Simulation summary

BaSnTi2O6 in I4mm | GGA-PBE | lattice constant a: 5.441 Å | lattice constant c: 9.876 Å | density: 5.086 g/cm³ | mean distance to the nearest neighbour: 2.000 Å | mean distance from Sn to its 4 nearest neighbours: 2.310 Å
RhCo in P-6m2, under +2% of biaxial strain in the (0001) plane | GGA-PBEsol | lattice constant a: 2.672 Å | lattice constant c: 4.087 Å
InGaSc2O6 in No. 8 | SevenNet-0 (machine-learned potential) | formation energy: -2.60 eV/atom
B20 CrSi, neutral H in an interstitial position, in the chromium-rich limit, using a cell of 32 atoms | GGA-PBEsol | formation energy: -0.03 eV
bronze-phase TiO2(100) slab, thickness t = 5.9 Å | DFT-LDA (remark: doubtful: it includes the strain energy of another functional's geometry) | surface energy: 0.66 J/m2; vs experiment: TiO2 (rutile, P42/mnm): mean surface energy = 2.2 J/m² (anhydrous surface)
Ru2NiAl3 in Cmmm, (010) surface, 12.3 Å film | GGA-PBEsol | work function: 4.87 eV
Hf2CN in No. 166, neutral C vacancy, cell size N_atoms = 28 | r²SCAN | mean outward shift of the defect site's first shell of neighbours: 0.085 Å | largest shift of a host atom: 0.087 Å
Hf2TiNbN4 in No. 31 | GGA-PBE | density of states within about 0.4 eV of the Fermi level: 0.363 states/eV per atom
fcc Au(001) slab, thickness t = 4.1 Å | optB88-vdW | work function: 5.61 eV; vs experiment: work function = 5.47 eV (fcc, single crystal, (001) face)
SbAs(11-20) slab in No. 160, thickness t = 18.3 Å | r²SCAN | mean distance to the nearest neighbour: 2.647 Å | distance between the film's outermost nuclei: 16.08 Å | shortest distance between two atoms: 2.583 Å
CaZn2Sb2 in P-3m1, neutral Ca vacancy, 30-atom cell, from the pure elements | GGA-PBE | formation energy: 2.76 eV
Li4NH, (001) film, ≈10 Å thick, Li → Cu substitution at the outermost Li sites | BLYP | electron affinity: 3.41 eV
Ga2AlP2As in Cm, (010) surface, 7.8 Å film | GGA-PBEsol | mean distance to the nearest neighbour: 2.350 Å | distance between the film's outermost nuclei: 6.480 Å | shortest distance between two atoms: 2.322 Å
c-Si(111) slab, 9.5 Å thick hydrogen-passivated film | revTPSS | calculated band gap: 1.14 eV; vs experiment: bulk Si (diamond cubic, Fd-3m): band gap = 1.12 eV (300 K, absorptance spectroscopy with Tauc analysis)
Ga2InPAs2(100) slab in No. 119, thickness t = 8.1 Å | HSE06@PBE | calculated smallest direct gap: 1.713 eV
Al4HfZrC5 in No. 160 | GGA-PBE | density of states within about 0.4 eV of the Fermi level: 0.157 states/eV per atom
ScNbC2 in No. 166 | GGA-PBEsol (remark: without LO-TO splitting) | highest zone-center phonon frequency: 699 cm-1
CsCd4P3 in R-3m, (11-20) surface, 10.9 Å film | r²SCAN | electron affinity: 3.59 eV
orthorhombic GeS, sheet, 1L | GGA-PBE | mean electron effective mass: 0.27 m_e
SnGe in No. 166, Ga incorporated on the Sn sublattice, 1 out of 14 | GGA-PBE (remark: doubtful: it includes the strain energy of another functional's geometry) | substitution energy: 0.10 eV
BiCuSeO(100) slab in No. 129, thickness t = 5.9 Å | HSEsol (remark: doubtful: the step to a band edge, which was taken from another method's bands, may not hold here) | calculated band gap: 0.00 eV; vs experiment: bulk BiCuSeO (P4/nmm): band gap = 0.82 eV (powder, infrared diffuse reflectance)
FeCoNi2B4 in No. 6, Mn incorporated on the Fe sublattice, 1 out of 4 | GGA-PBE (remark: doubtful: it includes the strain energy of another functional's geometry) | substitution energy: -0.07 eV
LaB6 in Pm-3m, (110) surface, 11.7 Å film | r2SCAN+D3(BJ) | work function: 4.97 eV; vs experiment: work function = 2.5 eV (single crystal, (110) face)
InGaSe2 in R3m, sheet, 2 layers | PBE+D3 (remark: doubtful) | ionization energy: 5.36 eV